| Crystal | Symmetry | System | Theory | Remark | Result | measured |
|---|---|---|---|---|---|---|
| ScAlN₂ | C2/m | uniaxially strained by -1% along [100] | PET-OMAD-S (machine-learned potential) | - | strain energy 1.358 meV per atom; σ (uniaxial, tension positive) -4.426 GPa | - |
| Zr₄SiSn | I422 | - | r2SCAN | - | room-temperature resistivity 28 μΩ·cm | - |
| BeZnS₂ | Pmn2₁ | - | PBEsol | - | cell volume per atom 17 A^3/atom | - |
| Cs₂Al₂As₂S | C2/m | - | r2SCAN | - | ΔHf -1.0 eV per atom | - |
| KCuCl₂ | I-42d | - | mBJ | - | effective mass of electrons 0.51 m_0 | - |
| B₃N₂As | I-4m2 | under 5 GPa pressure | r2SCAN | - | relative volume change -1.860 % | - |
| FrLiCdTeSe | C222₁ | - | DSH | - | calculated band gap Eg 3.0 eV | - |
| Ag₂GaScS₄ | I-4 | - | LDA | - | ΔHf -0.9 eV per atom | - |
| Sc₃RhAl₃Sn₂ | P-62m | - | LDA | - | cell volume per atom 19 A^3/atom | - |
| Ru | R-3m | - | HSE06 | - | frequency of the lowest Γ-point optical mode (negative values denote imaginary frequencies) 133.6 cm^-1 | - |
| ZnPd2Cu | Fm-3m | +1.6% biaxial strain in the (110) plane | r2SCAN | - | mass per unit volume 10.31 g cm⁻³; average nearest-neighbor distance 2.589 angstrom; minimum first-shell coordination distance d_min of Cu 2.591 angstrom; d_max from Cu to its first coordination shell 2.638 angstrom; lattice strain perpendicular to the (110) planes -1.327 % | - |
| BaCa3Se4 | P4/mmm | - | PBEsol | - | elastic modulus C13 16.95 GPa; elastic modulus C33 110.0 GPa; elastic modulus C44 21.66 GPa; νH 0.245; longitudinal acoustic velocity (polycrystalline average) 4.517 km/s; transverse sound velocity vt of the polycrystalline aggregate 2.626 km/s | - |
| Al₂CO | I-42d | uniaxially strained by +2% along [100] | PBEsol | doubtful: two programs disagree under PBEsol | κL along the c axis at 300 K 43.59 W/m-K | - |
| MnPtNi₂ | I-4m2 | - | HSE06 | - | net magnetization 1.6 μ_B/atom | - |
| Hf2W | I4/mmm | - | RPA@r²SCAN | - | ΔHf 0.2 eV per atom | - |
| GaO | Immm | ε_biax = +4.5% in the (001) plane, all other strains zero | GFN1-xTB (tight binding) | doubtful: it relaxed to a cell whose proportions differ from the given one's by over 8% | strain energy 31.79 meV per atom; mean in-plane stress (negative in compression) 7.173 GPa | - |
| Ge2Si | Imma | - | MACE-MPA-0 (machine-learned potential) | - | ΔHf 0.0 eV per atom | - |
| AlTe | R3m | - | r²SCAN+D3(BJ) | without LO-TO splitting | highest optical phonon frequency at Γ 441 cm^-1 | - |
| Mg₃ZnS₂Te₂ | Pmm2 | - | PET-MAD-S 1.6 (machine-learned potential) | without LO-TO splitting | highest optical phonon frequency at Γ 348 cm^-1 | - |
| ZnBiS₂Cl | C2/m | - | r2SCAN | - | cell volume per atom 22 A^3/atom | - |
| EuCu₂Sn₂ | C2/m | constrained to the CaCu₂Sn₂ lattice | PBEsol | - | spin polarization near the Fermi level 73.18 %; largest local spin magnetic moment μ_spin 6.743 μ_B | - |
| CaYC₄ | Cmmm | uniaxially strained by +1% along [001] | r2SCAN | - | lattice parameter along the a axis 5.274 angstrom; lattice parameter b 6.257 angstrom; cell length c 5.334 angstrom; mass per unit volume 3.341 g cm⁻³; average nearest-neighbor distance 1.679 angstrom; minimum first-shell coordination distance d_min of Y 2.488 angstrom | - |
| wurtzite ZnTe | P63mc | -0.75% biaxial strain in the (10-10) plane | optB88-vdW | - | cell volume per atom 30 A^3/atom | unstrained ZnTe (P63mc): volume 27.59 Å³/atom (diffraction) |
| Sc₂SbAsSe₆ | Pm | - | HSE06 | doubtful: it includes the strain energy of another functional's geometry | ΔHf -1.0 eV per atom | - |
| Cs₄RbCuO₂Te | P4/mmm | - | HISS | - | calculated direct gap Eg,dir 2.471 eV | - |
| MgHfCu₂ | P4/mmm | - | PBEsol | - | cell volume per atom 16 A^3/atom | - |
| CaPtN | P4/mmm | - | r²SCAN+D3(BJ)-ATM+SOC | - | bulk resistivity × MFP, basal plane 147.8 10⁻¹⁶ Ω m²; ρ × λ parallel to the c axis 4.291 10⁻¹⁶ Ω m² | - |
| KScS2 | R-3m | - | HSE06 | - | ΔHf -1.9 eV per atom | - |
| Hf₂Au₃Ag | P4mm | - | PET-OMat-S (machine-learned potential) | - | bulk modulus K 144 GPa | - |
| Y₂SSe₂ | C2/m | constrained to the Sc₂SSe₂ lattice | DD-RSH-CAM | - | calculated band gap Eg 1.4 eV | - |
| LaLuSe3 | Pnma | - | r2SCAN | without LO-TO splitting | highest optical phonon frequency at Γ 208 cm^-1 | - |
| Ti5Nb3 | P4/mmm | - | r2SCAN | - | ΔHf 0.1 eV per atom | - |